| crystal | symmetry | case | method | remark | result | observed |
|---|---|---|---|---|---|---|
| Ba$_{3}$Tb$_{2}$P$_{4}$S$_{16}$ | Pbcn | - | MS2 | - | lattice constant a 19.269 Å; lattice parameter b 10.362 Å; length of lattice vector c 12.717 Å | a = 19.113, b = 10.261, c = 12.616 Å (293 K, diffraction, on the paper's own axes) |
| triclinic CuWO$_{4}$ | P$\bar{1}$ | - | r²SCAN+U | - | local spin moment on Cu 0.73 μ_B | ordered moment = 0.67 μB (for Cu) |
| delafossite CoPdO2 | R-3m | - | B3LYP | - | shear modulus (isotropic average) 101 GPa; tensile modulus (isotropic) 261 GPa; polycrystalline Poisson's ratio ν 0.293; C$_{11}$ 332 GPa; C$_{12}$ 120 GPa; C$_{13}$ 114 GPa | - |
| Cs2Hg3S4 | Ibam | - | LDA | - | V/N 27 Å3/atom | volume = 29.19 Å³/atom (293 K, diffraction) |
| Pb4(BO3)2(SO4) | P21/c | - | PBE | - | computed band gap 3.0 eV | band gap = 4.03 eV (monoclinic) |
| scheelite-type CaMoO4 | I41/a | - | r²SCAN+rVV10 | the highest polar mode's | TO phonon wavenumber at the Brillouin zone centre 800 cm^-1 | - |
| AgIO3 | Pca21 | - | revPBE | - | formation enthalpy -0.1 eV atom⁻¹ | formation enthalpy = -171.1 kJ/mol (298 K) |
| zinc-blende InAs | F-43m | - | PBE | - | bulk elastic modulus 48 GPa | bulk modulus = 58 GPa (cubic) |
| K$_{3}$Nb$_{2}$AsSe$_{11}$ | Cc | - | HSE06 | - | V/N 29 Å3/atom | volume = 27.76 Å³/atom (diffraction) |
| anglesite (PbSO4) | Pnma | - | LAK | - | formation enthalpy -1.7 eV atom⁻¹ | formation enthalpy = -919.94 kJ/mol (anglesite, 298 K) |
| scheelite LiYF$_{4}$ | - | - | r²SCAN0 | - | shear modulus (isotropic average) 35.8 GPa; tensile modulus (isotropic) 94.8 GPa; polycrystalline Poisson's ratio ν 0.325; C$_{11}$ 130 GPa; C$_{12}$ 59.4 GPa; C$_{13}$ 67.1 GPa | shear modulus = 32 GPa, Young's modulus = 75 GPa (tetragonal, single crystal, 300 K), Poisson's ratio = 0.32, C11 = 121 GPa (single crystal), C12 = 60.9 GPa (ultrasonic), C13 = 52.6 GPa (tetragonal, single crystal, 298 K) |
| aluminum nitride (AlN) | - | - | revTPSS | - | formation enthalpy -1.4 eV atom⁻¹ | formation enthalpy = -318 kJ/mol (298.15 K) |
| titanium aluminum carbide (Ti$_{3}$AlC$_{2}$) | P6$_{3}$/mmc | - | r²SCAN+D4 | - | V/N 13 Å3/atom | - |
| barium yttrium zinc oxide (BaY$_{2}$ZnO$_{5}$) | Pnma | - | r²SCANh | - | ion-clamped dielectric constant 4.01 | - |
| filled skutterudite LaOs$_{4}$Sb$_{12}$ | - | - | rev-vdW-DF2 | - | longitudinal sound speed 4.31 km/s; shear wave velocity 2.40 km/s; θ$_{Debye}$ 272 K | Debye temperature = 270 K (single crystal, calorimetric, relaxation calorimetry) |
| cubic perovskite TlMnCl$_{3}$ | - | - | PBE+D3 | D3 may have made this false; in its own antiferromagnetic order | magnetization M 0.0 μB/atom | - |
| rock-salt KBr | Fm$\bar{3}$m | - | PBE0 | - | bulk elastic modulus 14 GPa | bulk modulus = 15.55 GPa (298 K, adiabatic) |
| marcasite-type RuAs$_{2}$ | Pnnm | - | B3LYP | - | lattice constant a 5.477 Å; lattice parameter b 6.278 Å; length of lattice vector c 3.046 Å | a = 5.428, b = 6.183, c = 2.969 Å (diffraction, on the paper's own axes) |
| AgBiP2S6 | P-1 | - | r²SCANh | - | formation enthalpy -0.4 eV atom⁻¹ | - |
| orthorhombic Ag$_{2}$CrO$_{4}$ | - | with r2SCAN cell and atomic positions | G0W0@PBE | - | computed band gap 2.4 eV | band gap = 1.82 eV (orthorhombic, powder, UV-vis diffuse reflectance) |
| intermetallic MnSn$_{2}$ | I4/mcm | - | r2SCAN | - | atomization energy per atom 3.21 eV atom⁻¹ | - |
| YNi2B2C | I4/mmm | - | vdW-DF2 | - | lattice constant a 3.618 Å; length of lattice vector c 10.567 Å | a = 3.53, c = 10.57 Å (body-centered tetragonal, single crystal, x-ray diffraction) |
| buetschliite (K$_{2}$Ca(CO$_{3}$)$_{2}$) | - | - | revTPSS | - | computed band gap 4.7 eV | - |
| spinel CdFe$_{2}$O$_{4}$ | - | cell and ions relaxed in r2SCAN+U | HSE06 | - | computed band gap 3.4 eV | band gap = 2.3 eV (n-type) |
| hcp Ti | - | - | r²SCAN+D3 | - | bulk elastic modulus 122 GPa | bulk modulus = 107.7 GPa (293 K) |
| γ-Ni$_{2}$SiO$_{4}$ | - | - | MS2 | - | C$_{33}$ 370 GPa; C$_{44}$ 96.8 GPa; C$_{66}$ 96.8 GPa | C44 = 106 GPa (spinel, single crystal, 298 K) |
| rock-salt CaTe | Fm-3m | - | BLYP | - | lattice constant a 6.497 Å | a = 6.358 Å (cubic) |
| NaYTe$_{4}$O$_{10}$ | P4$_{2}$/nbc | - | rVV10 | - | computed band gap 3.0 eV | - |
| lithium vanadium oxide (LiV$_{3}$O$_{8}$) | P2$_{1}$/m | - | r²SCAN+rVV10 | the highest of several in any direction | ν$_{LO}$(Γ) 1067 cm^-1 | - |
| perovskite KCuF$_{3}$ | I4/mcm | - | r²SCAN+rVV10 | the highest polar mode's | TO phonon wavenumber at the Brillouin zone centre 500 cm^-1 | - |
| orthorhombic NaSc(SeO3)2 | Pnma, orthorhombic | - | SCAN | - | V/N 14 Å3/atom | volume = 14.24 Å³/atom (298 K, diffraction) |
| TmPt2 | Fd-3m | - | HSE06 | 4f moments left out | magnetization M 0.1 μB/atom | - |